First-principles data

* Nb2O5 (niobia) [Pmmn, no. 59]: SevenNet-0+D3(BJ) (machine-learned potential) volume 14 Å³/atom; vs experimental value: Nb2O5 (C2/c): volume = 11.91 Å³/atom (diffraction)
* BaSrTi2O6 (BST 50/50) [I4mm, no. 107]: PBE+U volume 13 Å³/atom